Computed values

When the Sc₂TiRu₃Si₃(010) surface [Amm2] (5.8 Å slab) is calculated with HSE12, the density of states within about 0.2 eV of the Fermi level is 0.502 states/eV per atom.
We ran B3PW91 on B-V₂O₅ [C2/c] and found that its theoretical widest gap near the Fermi level is 2.977 eV and its theoretical gap between filled and empty levels is 2.977 eV. In experiments on V2O5 (Pmmn), the band gap is 2.3 eV.
When a Cl-for-F substitution (Cl_F) in TlMnAlF₆ [P312] (1/18 substitution) is calculated with LDA, the net spin moment of the cell is 15 μB and the largest spin moment on one atom is 4.862 μB.
When Y₂Sc₄P₂As₃Sb [Cm] is calculated with PET-OMat-S (machine-learned potential), the volume is 22.2 Å³ per atom.
We ran r²SCAN on an As-for-Zn substitution (As_Zn) in stannite Cu₂ZnGeTe₄ (1/4 substitution) and found that its lattice constant a is 6.094 Å, its lattice constant c is 11.94 Å, its mean distance from the doped site to its 4 nearest neighbours is 2.813 Å and its change in volume per atom is 1.889 %.
When RbNaCdO₂ [C2/c] is calculated with SCAN+rVV10, the volume is 17.7 Å³ per atom.
We ran HSE03 on a Hg-for-Cd substitution (Hg_Cd) in a sheet of CdI₂ (1/12 substitution) and found that its electron affinity is 4.26 eV.
We ran GGA-PBEsol on the VNi₂Zn(110) surface [P4/mmm] (7.2 Å slab) and found that its surface energy is 2.49 J/m².
When Sr₂AgZn [P4/mmm] is calculated with HSE (remark: doubtful: it includes the strain energy of another functional's geometry), the energy of formation is -0.17 eV per atom.
When the YScCu₂O₄(112̄0) surface [P3̄m1] (6.7 Å slab) is calculated with HSE, the electron affinity is 1.51 eV.
We ran DD-r²SCANH on Mg3Cd2ZnS6 [P3m1] and found that its theoretical widest gap near the Fermi level is 3.616 eV and its theoretical gap between filled and empty levels is 3.616 eV.
When the Sn₂Se₃(0001) surface [R3̄c] (6.5 Å slab) is calculated with TM, the surface energy is 0.14 J/m².
When Ta substituting for Mo in MoRu4Co3 [Cmm2] (1 in 4) is calculated with GGA-PBEsol, the density of states within about 0.4 eV of the Fermi level is 1.152 states/eV per atom, the spin polarisation near the Fermi level is 0.67 %, the net spin moment of the cell is 5.994 μB and the largest spin moment on one atom is 0.641 μB.
We ran HSE on a (010) slab of brookite (TiO₂) (4.6 Å slab) and found that its theoretical smallest direct gap is 5.047 eV. In the lab, bulk TiO2 (brookite, Pbca) shows a band gap of 3.0 eV.
When a neutral B vacancy in TiMoB4 [P6/mmm] (24-atom cell) is calculated with rVV10, the density of states within about 0.4 eV of the Fermi level is 0.312 states/eV per atom.
When a (100) film of CsK2Au2 (about 10 Å thick (on the ordered crystal's own axes), with Na for the outermost K) is calculated with r²SCAN, the work function is 2.45 eV.
We ran SevenNet-0 (machine-learned potential) on a Be-for-Pt substitution (Be_Pt) in 1T-PtSe₂ [P3̄m1] (1/9 substitution) (remark: doubtful: it includes the strain energy of another functional's geometry) and found that its substitution energy is 0.09 eV.
We ran HSE on the CaMg₄Pd₂(001) surface [P4₂/mnm] (8.8 Å slab) (remark: doubtful) and found that its density of states within about 0.2 eV of the Fermi level is 0.476 states/eV per atom.
We ran r²SCAN on neutral Zr on the Zn site (Zr_Zn) in Zr₂MnZn [P4/mmm] (cell size N_atoms = 32) and found that its density of states within about 0.4 eV of the Fermi level is 0.863 states/eV per atom.
We ran PET-OMat-S (machine-learned potential) on a Li-for-Zn substitution (Li_Zn) (8-fold site) in Ca₃Zn₄ [C2/m] (1/20 substitution) and found that its substitution energy is 0.49 eV.
When a Ti-for-vanadium substitution (Ti_V) in HfVF₆ [Fm3̄m] (1/4 substitution) is calculated with HSE (remark: doubtful: the run may have ended in a false, metastable or unconverged electronic or spin state), the theoretical widest gap near the Fermi level is 2.124 eV, the theoretical gap between filled and empty levels is 2.124 eV and the net spin moment of the cell is 7 μB.
We ran r²SCAN+SOC on the SrZn₂InGa(100) surface [I4mm] (4.4 Å slab) and found that its work function is 3.45 eV.
We ran r²SCAN+rVV10 on the RhCo₂Pt(100) surface [I4̄m2] (5.5 Å slab) and found that its work function is 4.89 eV.
When MgTe [Pmmn] is calculated with HSE, the theoretical smallest direct gap is 3.193 eV. As measured, MgTe (F-43m) has a band gap of 3.6 eV.